- NaLiPt₄ in F4̄3m, Pb atom occupying a Na lattice site, 1/4 substitution: PBE lattice constant a 7.540 Å, mean distance from the doped site to its 16 nearest neighbours 3.196 Å, change in volume per atom 1.188 %
- MoSiC₂ in R3m, Al atom occupying a Si lattice site, 1/7 substitution: PBEsol lattice constant a 3.124 Å, lattice constant c 16.48 Å, mean distance from the doped site to its 4 nearest neighbours 2.024 Å, change in volume per atom 1.044 %
- ScIn₂GaO₆ in R3: PBE lattice constant a 5.391 Å, lattice constant c 14.37 Å
- Sn₃Si₅ in Pm: PBE lattice constant a 5.910 Å, lattice constant b 4.176 Å, lattice constant c 8.338 Å, density 4.007 g/cm³, mean distance to the nearest neighbour 2.454 Å, β of the conventional cell 90.24 °
- BaCoO2 in P3121: LDA lattice constant a 5.619 Å, lattice constant c 6.647 Å, density 6.255 g/cm³, mean distance to the nearest neighbour 2.038 Å, mean distance from Ba to its 14 nearest neighbours 3.003 Å [expt.: a = 5.85, c = 6.73 Å (hexagonal, BaZnO2 type)]
- MoNbAs₂ in P3̄m1: PBEsol lattice constant a 3.327 Å, lattice constant c 6.862 Å, density 8.551 g/cm³, mean distance to the nearest neighbour 2.562 Å, shortest distance between two atoms 2.548 Å
- zeta′-Au₅Sn: PBE lattice constant a 5.187 Å, lattice constant c 14.56 Å [expt.: a = 5.092, c = 14.333 Å (diffraction)]
- LaTh₃Zn₂ in Fmm2: r2SCAN lattice constant a 5.438 Å, lattice constant b 10.93 Å, lattice constant c 10.99 Å